{"compound": "gold sesquioxide (Au2O3)", "space_group": "Fdd2", "system": "at 4 GPa", "method": "PBE", "V/N [Å³ per atom]": 13.4, "observed": "Au2O3 (Fdd2) at ambient pressure: volume 12.95 Å³/atom (diffraction)"}
{"compound": "C14 Laves phase Fe2Ti", "method": "r2SCAN", "remark": "doubtful", "V/N [Å³ per atom]": 13.3, "observed": "volume 13.00 Å³/atom (diffraction)"}
{"compound": "Ni4CoSi10", "space_group": "Immm", "system": "(100) plane strained biaxially by -1%", "method": "r2SCAN", "V/N [Å³ per atom]": 12.6}
{"compound": "NiFeP", "space_group": "Pm", "method": "PBE", "V/N [Å³ per atom]": 11.1}
{"compound": "Sn2Mg3CdO8", "space_group": "Imm2", "method": "PET-OMat-S (machine-learned potential)", "V/N [Å³ per atom]": 12.6}
{"compound": "MoW3O12", "space_group": "Pmmm", "system": "uniaxial strain ε = +0.5% along [100]", "method": "PBE", "V/N [Å³ per atom]": 14.0}
{"compound": "AgSbBr4", "space_group": "P2/m", "system": "at 1 GPa", "method": "PBEsol+D3(BJ)", "V/N [Å³ per atom]": 27.7}
{"compound": "Nb2SrC2", "space_group": "P2/m", "method": "PET-OMat-S (machine-learned potential)", "V/N [Å³ per atom]": 17.6}
{"compound": "rock-salt TaC", "space_group": "Fm-3m", "method": "r2SCAN", "V/N [Å³ per atom]": 11.1, "observed": "volume 11.04 Å³/atom (diffraction)"}
{"compound": "divanadium hydride (V2H)", "space_group": "I41/amd", "system": "(100) plane strained biaxially by +2%", "method": "PET-MAD-S 1.6 (machine-learned potential)", "V/N [Å³ per atom]": 9.8}
{"compound": "PtRhTa6", "space_group": "P4/mmm", "method": "r2SCAN", "V/N [Å³ per atom]": 17.2}
{"compound": "24R-SiC", "space_group": "R3m", "system": "+0.75% uniaxial strain along [0001]", "method": "PET-MAD-S 1.6 (machine-learned potential)", "V/N [Å³ per atom]": 10.4, "observed": "unstrained SiC (24-layer polytype, R3m): volume 10.37 Å³/atom (diffraction)"}
{"compound": "Zr3PbO4F6", "space_group": "Fm-3m", "system": "at 12 GPa", "method": "PBEsol", "V/N [Å³ per atom]": 10.9}
{"compound": "ZrAg2SrS4", "space_group": "Cmm2", "method": "r2SCAN", "V/N [Å³ per atom]": 22.2}
{"compound": "1T-SnSSe", "method": "optB88-vdW", "V/N [Å³ per atom]": 25.0}
{"compound": "caustic soda (NaOH)", "space_group": "Pbcm", "method": "SevenNet-l3i5+D3(BJ) (machine-learned potential)", "V/N [Å³ per atom]": 9.6, "observed": "NaOH (P21/m): volume 10.98 Å³/atom (diffraction)"}
{"compound": "Zn4CdS5", "space_group": "R3m", "method": "PBEsol", "V/N [Å³ per atom]": 20.2}
{"compound": "Hf2ZrSiO8", "space_group": "Cmm2", "method": "MACE-MPA-0 (machine-learned potential)", "V/N [Å³ per atom]": 11.6}
{"compound": "zirconium disulphide (ZrS2)", "space_group": "P-3m1", "method": "r2SCAN+rVV10", "V/N [Å³ per atom]": 22.8}
{"compound": "Ru4GeSn", "space_group": "P-6", "method": "PET-OMat-S (machine-learned potential)", "V/N [Å³ per atom]": 15.8}
{"compound": "zinc-blende CdTe", "space_group": "F-43m", "method": "LDA", "V/N [Å³ per atom]": 32.9, "observed": "volume 34.01 Å³/atom (diffraction)"}
{"compound": "CrZrNbN3", "space_group": "I4mm", "system": "(001) plane strained biaxially by -0.5%", "method": "PET-OMat-S (machine-learned potential)", "V/N [Å³ per atom]": 10.8}
{"compound": "B2 AgMg", "space_group": "Pm-3m", "method": "PBEsol", "V/N [Å³ per atom]": 17.7, "observed": "volume 18.00 Å³/atom (diffraction)"}
{"compound": "Ni2PdCoGe4", "space_group": "Pm", "system": "uniaxial strain ε = +1.5% along [100]", "method": "PBEsol", "V/N [Å³ per atom]": 13.7}